DFT results

| Crystal | Symmetry | System | Theory | Result | measured |
|---|---|---|---|---|---|
| Ti2B2N | P-6m2 | - | r2SCAN | maximum phonon frequency ω_max at the Gamma point (no NAC) 950 1/cm; minimum optical vibrational frequency 155 1/cm; r.m.s. frequency √⟨ω²⟩ of the vibrational modes 513 1/cm | - |
| ThCr2Si2-type SrPd2Sb2 | I4/mmm | - | r2SCAN | net magnetic moment μ 0.00 μB per atom | - |
| tetragonal ScAu₂ | I4/mmm | - | PBE | crystallographic density Dx 12.98 g/cm^3; ΔE vs. competing phases -121 meV atom⁻¹; cohesive energy (E_coh) 4.23 eV/atom; DOS at the Fermi level 0.37 per eV per atom | - |
| trigonal Ca₂SBr₂ | P3̄m1 | - | r2SCAN+rVV10 | hole effective mass in the heaviest direction 2.07 m0; energy separation to the next band at the valence band maximum 0.11 eV; minimum interband spacing to the next-higher band over near-edge electron states 1.80 eV; minimum VB1–VB2 splitting over states near the VBM 0.04 eV; mean effective mass m* of the heavier charge carrier 1.22 m0; electron–hole mass asymmetry (larger mean mass divided by smaller) 1.82 | - |
| hexagonal PbS | P6₃/mmc | start: HSE06 | GW (G0W0@HSE06) | calculated band-gap energy 0.56 eV | PbS (Fm-3m): band gap = 0.41 eV (powder, diffuse reflectance) |
| rhombohedral PbCdF₄ | R3̄m | - | r2SCAN | ΔEf -2.50 eV/atom | - |
| SrSn2Se3 | P-3m1 | - | r2SCAN+rVV10 | volume per atom 28.4 A^3/atom | - |
| CaDyS2 | Fd-3m | - | r2SCAN | energy width ΔE of the transparent range above the lowest plasmon resonance 1.74 eV; width of the hyperbolic energy window 0.00 eV; CIELAB chroma C*ab 59; lightness L* 51; a* 39; color coordinate b* 44 | - |
| monoclinic BaNiP₂ | P2₁/c | - | r2SCAN | calculated band-gap energy 0.00 eV | - |
| monoclinic SbOF | P2₁/m | - | HSE06 | calculated band-gap energy 4.34 eV | - |
| orthorhombic HgSO₄ | Pmn2₁ | - | PBEsol | ΔEf -1.10 eV/atom | formation enthalpy = -704.17 kJ/mol, or -1.2164 eV/atom (298 K) |
| thortveitite-type Sc₂Si₂O₇ | - | - | r2SCAN | volume per atom 11.5 A^3/atom | volume = 11.47 Å³/atom (diffraction) |
| trigonal CoCu₂AgAu₇O₂ | P3m1 | - | r2SCAN+rVV10, from the Fermi surface | mean intraband plasma frequency 6.39 eV | - |
| tetragonal TiSiS | P4/nmm | - | linear response in r2SCAN | λep (r2SCAN) 0.13 | - |
| CaNi2Ge2 | I4/mmm | - | PBEsol | volume per atom 16.1 A^3/atom | - |
| CsRb(N3)2 | P4/mcc | start: r²SCAN | G0W0@r2SCAN | lowest direct Eg^QP (G0W0 from r2SCAN) 7.41 eV; Eg,dir − Eg (G0W0 on r2SCAN) 0.00 eV | - |
| cubic K₂Sn₂O₃ | - | - | r2SCAN+rVV10 | crystallographic density Dx 4.26 g/cm^3; ΔE vs. competing phases -50 meV atom⁻¹; cohesive energy (E_coh) 4.11 eV/atom | K2Sn2O3 (rhombohedral, R-3m): density = 3.98 g/cm³ |
| orthorhombic MgMoO₄ | Cmcm | - | LDA | net magnetic moment μ 0.00 μB per atom | - |
| monoclinic Y₂O₂(O₂) | P2₁/c | gap: G0W0 | the Bethe-Salpeter equation (on r2SCAN's bands) | BSE binding energy of the lowest singlet exciton 1.977 eV; energy of the first bright exciton relative to the lowest singlet exciton 20 meV; splitting between the lowest singlet and the first non-dark singlet 0.000 meV; total oscillator strength f_tot of the first bright exciton 0.10 per nm³; polarization-maximized oscillator strength of the lowest bright excitonic transition 0.3 per nm³; ΔEST 1027.1 meV | - |
| LiSCN | Pnma | - | GW (G0W0@r2SCAN) | calculated band-gap energy 6.16 eV | - |
| LaIrI | P-3m1 | - | r2SCAN+rVV10 | crystallographic density Dx 7.98 g/cm^3; ΔE vs. competing phases -19 meV atom⁻¹; cohesive energy (E_coh) 5.68 eV/atom; DOS at the Fermi level 0.23 per eV per atom | - |
| orthorhombic Cd₃AsI₃ | Pmm2 | - | r2SCAN+rVV10 | ΔEf -0.50 eV/atom | - |
| monoclinic BiI₂Cl | C2/m | - | r2SCAN+rVV10 | average LO phonon energy 19 meV; static dielectric constant ε0 in the Fröhlich polaron model 37.4 | - |
| rhombohedral Tl₃TmU₃O₁₂ | R3̄m | - | r2SCAN | bulk modulus B0 133 GPa | - |
| monoclinic NaLaCd₂O₄ | P2/m | - | HSE06 | calculated minimum direct band gap 3.40 eV; crystallographic density Dx 6.59 g/cm^3 | - |
| cubic Li₃MgPb₄ | Im3̄m | - | r2SCAN | ρph(300 K) along the best-conducting direction (r2SCAN) 16.60 μΩ·cm; ρ_max/ρ_min over crystal directions in r2SCAN 1; phonon-limited resistivity at 77 K from the Ziman formula (r2SCAN) 3.91 μΩ·cm; temperature coefficient of resistivity (TCR) due to electron-phonon scattering at 300 K, calculated with r2SCAN 0.339 % per K; Drude momentum relaxation time at T = 300 K calculated with r²SCAN 3.8 fs; intraband plasma energy at the r2SCAN level 8.79 eV | - |
| tetragonal Cs₃BeH₅ | I4/mcm | - | r2SCAN+rVV10 | crystallographic density Dx 3.67 g/cm^3; ΔE vs. competing phases 8 meV atom⁻¹; cohesive energy (E_coh) 2.37 eV/atom | - |
| hexagonal CuTiS₂ | P6₃mc | - | r2SCAN+rVV10 | volume per atom 16.2 A^3/atom | - |
| cubic V₇Pt | Im3̄m | - | r2SCAN | net magnetic moment μ 0.00 μB per atom | - |
| monoclinic AlGeSe | P2/m | - | HSE06+D3 | net magnetic moment μ 0.00 μB per atom | - |
| KBa3SnSb | Pmc21 | gap: G0W0, wavelength: 1064, thickness: 500 | G0W0@r2SCAN | calculated G₀W₀ quasiparticle gap to which the spectrum is aligned 0.77 eV; one-shot GW band gap 0.77 eV | - |
| Sc4SnCN2 | P3m1 | - | PBEsol | ρ(300 K) 28.6 μΩ·cm | - |